Calculations on CaMn2O4 (Pbcm) with HSE06+D3 yield a lattice constant a of 3.129 Å, a unit cell dimension b of 9.886 Å and a length of lattice vector c of 9.606 Å. Measurements on it find a = 3.155, b = 9.988, c = 9.677 Å (293 K, diffraction, on the paper's own axes).
Calculations on rock-salt YN (Fm-3m) with LDA yield an average volume per atom of 14.0 Å3/atom. In the lab, it shows a volume of 14.50 Å³/atom (diffraction).
Calculations on In4(P2S6)3 (P21/c) with vdW-DF3-opt2 yield an average volume per atom of 22.3 Å3/atom. As measured, it has a volume of 22.39 Å³/atom (diffraction).
Calculations on tugarinovite (MoO2) with vdW-DF3-opt2 yield a local spin moment on Mo of 0.00 μB.